Calculated properties

Mg4Mn4SnSi2Ge [I4mm] was studied in HSE06 hybrid DFT, where its net magnetization equals 1.38 μB per atom.
Within r2SCAN-L, cubic Heusler GaMn₃ (remark: not the ground state) is found to have a net magnetization of 1.53 μB per atom. Experiment gives GaMn3 (cubic D0_3, Fm-3m) a saturation moment per atom of 0.133 μB (film, 300 K, on V-buffered MgO, possible atomic disorder).
Within optB86b-vdW, AgTi [Pmma] is found to have a net magnetization of 0.55 μB per atom.
Within HSE06 hybrid DFT, AlNi₂Pd [P4/mmm] (-0.5% uniaxial deformation along [001]) is found to have a net magnetization of 0.32 μB per atom.
Ga₂CuRh₄Cr [P4/mmm] was studied in r2SCAN meta-GGA, where its net magnetization equals 0.00 μB per atom.
NaIrF6 [R-3] was studied in BLYP, where its net magnetization equals 0.25 μB per atom.
Within MGGAC, CuPd₂Nb [P4/mmm] (remark: doubtful: a missing or small moment may come from starting with too little spin, or none) is found to have a net magnetization of 0.00 μB per atom.
Within HSE06 hybrid DFT, EuGe₂ (europium digermanide) [I4/mmm] is found to have a net magnetization of 2.34 μB per atom.
Within PBEsol+SOC, Co₅Ru [Cmmm] is found to have a net magnetization of 1.40 μB per atom.
Within OFR2, CuCo [Amm2] is found to have a net magnetization of 0.82 μB per atom.
B19 AuTi [Pmma] was studied in DFT (PBEsol), where its net magnetization equals 0.26 μB per atom.
SnNi₂MnSc₂ [P3̄m1] was studied in DFT (PBEsol), where its net magnetization equals 0.53 μB per atom.
Within optB86b-vdW, GaNiFeTa [I4̄m2] is found to have a net magnetization of 0.36 μB per atom.
Within DFT-LDA, RbRuF₆ (rubidium hexafluororuthenate(V)) [R3̄m] is found to have a net magnetization of 0.38 μB per atom.
Pb₂Mn₂Y [I4/mmm] was studied in r2SCAN meta-GGA (remark: not the ground state), where its net magnetization equals 1.60 μB per atom.
Within HSE06 hybrid DFT, TaCo2Al [Fm-3m] (-1.5% uniaxial strain along [110]) is found to have a net magnetization of 0.50 μB per atom. In the lab, unstrained TaCo2Al (Fm-3m) shows a saturation moment per atom of 0.375 μB.